Calculated properties

Al2CuNi in P4/mmm, biaxial ε_∥ = +4.5%, (001) plane
functional: MS2
density of states N(E) averaged over approximately E_F ± 0.2 eV: 0.269 states/eV per atom
average band velocity magnitude at E_F: 8.796 10⁵ m/s

ordered CdSe0.5Te0.5 in P3m1, biaxial ε_∥ = +1.5%, (0001) plane
functional: DFT (PBE)
lattice strain perpendicular to the (0001) planes: -1.141 %

SrRuO3 (monostrontium ruthenate) in Imma, biaxial ε_∥ = +1.5%, (001) plane
functional: DFT (PBEsol)
distance from Sr to its farthest first-shell neighbor: 2.567 angstrom
lattice strain perpendicular to the (001) planes: -1.330 %

SbB5N6 in P3m1
functional: DFT (PBE)
ρ_calc: 4.878 g/cm³
avg. NN distance r_NN: 1.622 angstrom
unit-cell edge length a: 2.674 angstrom
lattice parameter c: 14.28 angstrom

Co7Mo3Nb3 in R3m, -1% axial strain in the [0001] direction
functional: DFT-LDA
unit-cell edge length a: 4.723 angstrom
lattice parameter c: 24.96 angstrom
ρ_calc: 10.12 g/cm³
avg. NN distance r_NN: 2.437 angstrom
shortest Mo–X distance (X in the first shell): 2.397 angstrom
distance from Mo to its farthest first-shell neighbor: 2.989 angstrom

ordered Ge2.5Si0.5N4 in F-43m
functional: DFT (PBEsol)
theoretical lowest direct bandgap: 1.783 eV

ordered Hf0.5Ti0.5O2 in I-4m2, biaxial ε_∥ = +1.5%, (001) plane
functional: DFT (PBEsol)
theoretical lowest direct bandgap: 2.424 eV

InGaS2 in P-6m2, +0.75% biaxial strain in the (0001) plane
functional: HSE06@PBE
theoretical lowest direct bandgap: 1.655 eV

In4SbAs3 in Cmmm
functional: SevenNet-l3i5 (machine-learned potential)
lowest zone-centre optic mode frequency (negative when imaginary): -45.04 1/cm

Ti2SrCaO6 in Amm2, biaxial ε_∥ = -1%, (001) plane
functional: DFT (PBEsol)
harmonic mean of the directional hole effective masses: 1.218 m_0
strain energy per atom: 2.647 meV per atom
mean in-plane normal stress in the tension-positive convention: -3.688 GPa

ordered Ta0.2Nb0.8C in R-3m, biaxial ε_∥ = +3%, (0001) plane
functional: DFT (PBE)
remark: doubtful: the k-mesh, or the interpolation on it, may be too coarse
density of states N(E) averaged over approximately E_F ± 0.2 eV: 0.414 states/eV per atom

wurtzite magnesium telluride
functional: PET-OMat-S (machine-learned potential)
average volume per atom: 35 A^3/atom
measured: volume = 33.00 Å³/atom (diffraction)

Al2ScP3 in P-6m2
functional: DFT (PBEsol)
average volume per atom: 17 A^3/atom

α-elemental tin, biaxial ε_∥ = -0.75%, (001) plane
functional: DFT (PBEsol)
density of states N(E) averaged over approximately E_F ± 0.2 eV: 0.069 states/eV per atom
strain energy per atom: 0.710 meV per atom
mean in-plane normal stress in the tension-positive convention: -0.448 GPa

VLi2K3F9 in Amm2
functional: r2SCAN meta-GGA
total magnetic moment per atom: 0.1 μB per atom

ZnLa2P2Te in P-6m2
functional: DFT (PBE)
remark: without LO-TO splitting
top zone-centre optical mode: 417 1/cm

stishovite (SiO2) in P42/mnm
functional: DFT-LDA
bulk elastic modulus: 313 GPa
measured: bulk modulus = 306 GPa (rutile type, single crystal, Brillouin scattering)

ordered SnS0.5Se1.5 in P-3m1, biaxial ε_∥ = -1%, (0001) plane
functional: HSE06@PBE
theoretical lowest direct bandgap: 1.625 eV

MnFe3 in C2/m, +4.5% uniaxial strain along [001]
functional: DFT (PBE)
density of states N(E) averaged over approximately E_F ± 0.4 eV: 1.211 states/eV per atom
maximum spin magnetic moment on a single atom: 2.025 μ_B
uniaxial stress (tension positive): 17.12 GPa

ordered W0.5Mo0.5O3 in P21/m
functional: SevenNet-0 (machine-learned potential)
lowest zone-centre optic mode frequency (negative when imaginary): -103.1 1/cm

CSi2O6 in C2
functional: WC
harmonic mean of the directional hole effective masses: 2.638 m_0

TiPbO4 in Cmmm, biaxial ε_∥ = -1.2%, (001) plane
functional: DFT-LDA
theoretical lowest direct bandgap: 0.938 eV

SnO2 (tin(IV) oxide) in P63/mmc
functional: DFT-LDA
average volume per atom: 28 A^3/atom
measured: SnO2 (P42/mnm): volume = 11.92 Å³/atom (diffraction)

V2SSeTe2 in P3m1
functional: PBE+D3(BJ)
density of states N(E) averaged over approximately E_F ± 0.2 eV: 0.716 states/eV per atom
spin polarisation of the electronic states near the Fermi level: -35.15 %
maximum spin magnetic moment on a single atom: 0.843 μ_B